DFT results

Within r²SCAN+rVV10+SOC, Cd1 Cs2 Pb1 (Cmcm, orthorhombic) (remark: doubtful: it includes the strain energy of another functional's geometry) is found to have a formation energy of -0.29 eV atom⁻¹.
Within DFT-PBEsol, CoNi4Ag3 (Cmmm) (remark: doubtful: the cell and its end members may not have kept one structure) is found to have a mixing energy relative to Ni₅Ag₃ and Co₅Ag₃ in the Cmmm structure of -9.721 meV/atom.
Within DFT (LDA), MnGa2S4 (R3m) is found to have a calculated band gap of 0.00 eV. Measurements on MnGa2S4 (I-4) find a band gap of 3.75 eV (single crystal, along c, spectroscopic ellipsometry).
Within HISS, the (010) Al1 In4 P2 Sb3 surface (Cm, monoclinic) (8.7 Å film) is found to have a calculated band gap of 1.75 eV.
the (110) L10 CoNi surface (5.1 Å film) was studied in rMGGAC (remark: doubtful: the run may have ended in a false, metastable or unconverged electronic or spin state), where its magnetic moment equals 1.36 μ_B/atom.
The neutral S self-interstitial (Sᵢ) in Hf2 S10 V1 Zr2 (C2/m, monoclinic) (30-atom cell) was studied in rVV10, where its mean density of states in a window of roughly ±0.4 eV centred on E_F equals 0.208 states/eV per atom, its spin polarization P close to the Fermi level equals 71.95 %, its net magnetic moment of the simulation cell (spin only) equals 2 μB and its largest single-site spin moment (m_max) equals 1.255 μB.
An Ag substitutional on Ir (AgIr) (14-fold site) in Ir5 P2 Sc2 (P4/mmm, tetragonal) (1 in 20) was studied in DFT-r2SCAN, where its ΔE_sub equals 0.50 eV.
Within DFT (LDA), a Pt substitutional on Be (PtBe) in orthorhombic BeSiN₂ (1 in 8) (remark: doubtful: the moment doesn't fit the electron count, so bands are partly filled on this k-mesh) is found to have a net magnetic moment of the simulation cell (spin only) of 1.778 μB and a largest single-site spin moment (m_max) of 0.878 μB.
Within DFT-r2SCAN, C1 N2 O1 Sn2 (Pccn, orthorhombic) is found to have a unit-cell parameter a of 5.461 Å, a unit-cell parameter b of 13.51 Å and a lattice parameter c of 5.561 Å.
As2 Pt1 Rb4 (C2/m, monoclinic) was studied in WC, where its mean density of states in a window of roughly ±0.4 eV centred on E_F equals 0.696 states/eV per atom.
A Gd substitutional on In (GdIn) in hexagonal InGaO₃ (1 in 6) was studied in MACE-MPA-0 (machine-learned potential), where its ΔE_sub equals -4.49 eV.
Within DFT-HSE06, the (010) Ga1 La2 Ni2 surface (C2/c, monoclinic) (11.0 Å film) is found to have a WF of 2.96 eV.
A neutral Si vacancy (next to 1 Mo, 5 Si and 4 W) in W3MoGe2Si6 (Pm) (24-atom cell) was studied in TPSS, where its mean density of states in a window of roughly ±0.4 eV centred on E_F equals 0.377 states/eV per atom.
Within DFT (LDA), a Ga substitutional on Al (GaAl) (next to 8 Al, 2 Sc and 2 Ti) in Al6 Sc1 Ti1 (P4/mmm, tetragonal) (1 in 24) is found to have a mean density of states in a window of roughly ±0.4 eV centred on E_F of 0.419 states/eV per atom.
the (001) Gd1 P5 surface (P2₁/m, monoclinic) (10.4 Å film) was studied in DFT-PBEsol, where its largest single-site spin moment (m_max) equals 6.986 μB.
A neutral Mg-on-Pd antisite (site 3 of 5) in MgZr3Pd12 (P4/mmm) (32-atom cell) was studied in DFT-r2SCAN, where its mean density of states in a window of roughly ±0.4 eV centred on E_F equals 0.171 states/eV per atom.